DFT results

Compound	Space group	Case	experiment	Functional	Remark	Highest-frequency Γ mode without LO–TO splitting [cm^-1]
C3 Ge2 Pb5	R3m	-	-	PET-OMAD-S (machine-learned potential)	without LO-TO splitting	526
Cu2AuSb	F-43m	-	-	DFT (PBEsol)	without LO-TO splitting	109
hafnium(IV) telluride (HfTe2)	-	two-dimensional crystal	-	PET-OMat-S (machine-learned potential)	without LO-TO splitting	170
rubidium tetrabromopalladate(II) (Rb2PdBr4)	P4/mmm	-	-	PET-OMat-S (machine-learned potential)	without LO-TO splitting	237
Mo1 S2 Zr1	Pmm2	-	-	MACE-MPA-0 (machine-learned potential)	without LO-TO splitting	307
Al2 In1 N4 Y1	P-42m	-	-	SevenNet-0 (machine-learned potential)	without LO-TO splitting	623
Ge1 Si1	P3m1	-	Si0.5Ge0.5 (diamond-type random alloy, Fd-3m): highest zone-centre phonon 490 cm⁻¹ (film, 300 K, Raman scattering)	GFN1-xTB (tight binding)	without LO-TO splitting	433
Cd1 Hg2 Mg2 Se5	I-4m2	-	-	MACE-MPA-0 (machine-learned potential)	without LO-TO splitting	272